Task: estimate the rVV10 result for P$_2$OS$_2$ (Cmc2$_1$).
Answer: average volume per atom 20.3 Å³ per atom

Q: What does PBEsol+DMFT give for Ir$_2$CoNi (C2/m)?
A: The largest paramagnetic-state d-shell local moment at long times is 0.825 Bohr magnetons, the largest instantaneous d-shell magnetic moment is 1.643 Bohr magnetons and the effective mass enhancement is 1.754.

Task: estimate the DFT (PBEsol) result for LiHg$_2$BSe$_4$ (I$\bar{4}$).
Answer: average volume per atom 22.5 Å³ per atom

Q: What does hybrid DFT (HSE06) give for Cd$_2$Zn$_3$S$_2$Te$_3$ (R3m) (+2.4% biaxial strain in the (0001) plane)?
A: The strain along the (0001) plane normal is -1.537 %.

Task: estimate the DFT (r2SCAN) result for WAlB MAB phase.
Answer: resistivity ρ at 300 K 19.8 μΩ cm

Q: What does SCAN+rVV10 give for Bi$_2$Te$_3$ (R$\bar{3}$c)?
A: The average volume per atom is 37.5 Å³ per atom.
When Bi2Te3 (R-3m) is measured, the volume is 33.95 Å³/atom (diffraction).

Task: estimate the GAM result for Mg$_3$Ni$_4$Pd$_2$Sb$_3$ (Imm2).
Answer: average volume per atom 15.6 Å³ per atom

Q: What does DFT (r2SCAN) give for L12 Pd$_3$Sn (+1.5% biaxial strain in the (111) plane, other dimensions held) (remark: without LO-TO splitting)?
A: The maximum zone-center phonon frequency (no LO-TO splitting) is 185 cm^-1.

Task: estimate the DFT (PBEsol) result for Ga$_2$S$_3$ (Imm2) (+0.5% biaxial strain in the (001) plane).
Answer: minimum optical phonon frequency ω$_{min}$ at the Γ point (imaginary modes negative) 77.09 cm^-1

Task: estimate the DFT (PBEsol) result for Ga$_3$PBi$_2$ (P3m1) (remark: without LO-TO splitting).
Answer: maximum zone-center phonon frequency (no LO-TO splitting) 325 cm^-1

Task: estimate the HSEsol result for CuGa$_4$AlTe$_8$ (P$\bar{4}$2m).
Answer: minimum optical phonon frequency ω$_{min}$ at the Γ point (imaginary modes negative) 46.32 cm^-1

Q: What does DFT (PBEsol) give for La2Pt3Si (Pmm2)?
A: The a-axis lattice constant is 3.938 Å, the unit-cell parameter b is 4.261 Å, the c is 7.737 Å, the density is 11.40 g cm⁻³ and the average nearest-neighbor distance ⟨d$_{NN}$⟩ is 2.658 Å.